Simulation summary

compound & space group & experiment & theory & volume [Å³ per atom] \\
\hline
HoRh3B & Pm-3m & volume 14.30 Å³/atom (diffraction) & r²SCAN & 14.4 \\